Simulation summary

## Ca2Ta2O7 (Fd-3m), -1.6% uniaxial strain along [111]
v2-sregTM results
theoretical Eg^dir: 2.567 eV

## CaCu2O3 (Pmmn), -1% biaxial strain in the (001) plane
MGGAC results
theoretical electronic band gap: 0.0 eV

## Sc6S2Se2Te5 (C2/m, #12)
HSE06+D3 results
theoretical electronic band gap: 1.2 eV

## hexagonal ditantalum nitride (P-31m, #162)
r2SCAN meta-GGA results
lattice constant a: 5.290 Å
unit cell dimension c: 4.932 Å
theoretical density: 15.66 g/cm^3
mean nearest-neighbor separation: 2.146 Å
minimum first-shell distance around N: 2.142 Å
maximum first-shell N–neighbour separation r_max: 2.161 Å
lab value: a = 5.285, c = 4.919 Å; Ta2N (P63/mmc): density = 15.6 g/cm³ (300 K, bulk material)

## TaV7 (I4/mmm), at 4 GPa
HISS results
near-Fermi-level density of states (DOS, window half-width ≈ 0.2 eV): 1.065 states/eV per atom

## MoSn2Se3Te3 (P3m1)
DFT-LDA results
average volume per atom: 25 Å³ per atom

## B5PAs4 (R3m, #160)
HSE06 hybrid DFT results
remark: doubtful: it includes the strain energy of another functional's geometry
E_f: -0.2 eV per atom

## BiHfSr2O6 (P2_1/c, #14)
DFT (PBEsol) results
E_f: -2.6 eV per atom

## SiH2Br2 (C2/c, #15), pressure: 6 GPa
HSE06+D3 results
theoretical electronic band gap: 5.7 eV

## ReKF6 (Fm-3m, #225), +3% uniaxial strain parallel to [110]
HLE17 results
DOS spin polarization near EF: 100 %
largest single-site spin moment (m_max): 1.658 Bohr magnetons

## sodium hydrogen selenide (Ama2, #40)
N12 results
remark: doubtful: it includes the strain energy of another functional's geometry
relative total energy (P4/nmm phase taken as zero): -23.60 meV atom⁻¹

## AgCu (P4/mmm), +1% uniaxial strain along [100]
DFT (PBEsol) results
near-Fermi-level density of states (DOS, window half-width ≈ 0.2 eV): 0.285 states/eV per atom
total energy per atom referenced to zero strain: 0.194 meV atom⁻¹

## HfCoGe (Pnma)
DFT (PBEsol) results
remark: doubtful: the average over energy may be far from the value at the Fermi level itself, and can even change the other way
near-Fermi-level density of states (DOS, window half-width ≈ 0.4 eV): 0.695 states/eV per atom

## Rb2AsSiH (P21/m)
DFT (PBEsol) results
E_f: -0.3 eV per atom

## CoW (Pm-3m)
HSE06 hybrid DFT results
remark: not the ground state
theoretical electronic band gap: 0.0 eV

## RbNiO6I (P312)
HSE06 hybrid DFT results
remark: doubtful: two programs disagree under PBEsol
589 nm reflectivity: 12.80 %
Im(ñ) at 589 nm: 0.000
n(193 nm): 1.523